Calculated properties

Compound	Symmetry	System	Functional	Remark	Result	experimental value
Mn2OS	P21/m	ε_biax = -1.6% in the (100) plane	PBEsol	-	average volume per atom 12.9 Å³ per atom	-
Sn2SeS3	-	sheet, isotropic in-plane strain of +3%	PBE	-	mean NN distance 2.657 Å; geometric thickness (center to center of the outermost atoms) 3.211 Å; shortest center-to-vertex distance in the S coordination polyhedron 2.639 Å; longest S bond length in the first coordination shell 2.646 Å	-
titanium monosilicide	Cmmm	ε_biax = +3% in the (001) plane	PBEsol	-	frequency of the lowest Γ-point optical mode (negative values denote imaginary frequencies) 139.6 cm⁻¹	-
coesite (silica)	C2/c	ε_biax = +0.75% in the (001) plane	r²SCAN	-	unit cell dimension a 7.205 Å; unit-cell parameter b 12.49 Å; cell parameter along the c axis 7.131 Å; crystallographic density D_x 2.868 g/cc; mean NN distance 1.614 Å; shortest center-to-vertex distance in the Si coordination polyhedron 1.605 Å	SiO2 (coesite, C2/c): a = 7.143, c = 12.36 Å (296 K, monoclinic setting with gamma = 120 deg, X-ray diffraction, on the paper's own axes); unstrained SiO2 (α tridymite, C2/c): density 2270 kg/m³
WMn	Pm-3m	-	PBE	doubtful; without LO-TO splitting	top zone-centre optical mode 126 cm⁻¹	-
halite (sodium chloride)	-	-	GW (G0W0 from PBE)	-	calculated smallest direct gap 8.070 eV	band gap 8.5 eV
Fe4CdB4Pb	Cmmm	at 8 GPa	PBE	-	unit cell dimension a 2.934 Å; unit-cell parameter b 12.68 Å; cell parameter along the c axis 5.680 Å; crystallographic density D_x 9.211 g/cc; mean NN distance 2.074 Å; shortest center-to-vertex distance in the B coordination polyhedron 1.722 Å	-
Ca3Fe2TiO8	P21	-	PBE+U	-	ΔH_f -2.86 eV/atom	-
β-manganese dioxide	P42/mnm	+2.25% strain along the [110] axis, no transverse cell relaxation	PET-OMat-S (machine-learned potential)	-	E_strain 5.763 meV atom⁻¹; stress along the uniaxial loading direction (positive for tension) 8.013 GPa	-
wurtzite SiGe	P63mc	uniaxial [11-20] strain of +2.4%	revPBE	without LO-TO splitting	top zone-centre optical mode 392 cm⁻¹	Si0.5Ge0.5 (diamond-type random alloy, Fd-3m): highest zone-centre phonon 490 cm⁻¹ (film, 300 K, Raman scattering)
In2CO	P-6m2	-	MACE-MPA-0 (machine-learned potential)	without LO-TO splitting	top zone-centre optical mode 310 cm⁻¹	-
MgCdZnO3	P3m1	-	SevenNet-0 (machine-learned potential)	-	frequency of the lowest Γ-point optical mode (negative values denote imaginary frequencies) 96.24 cm⁻¹	-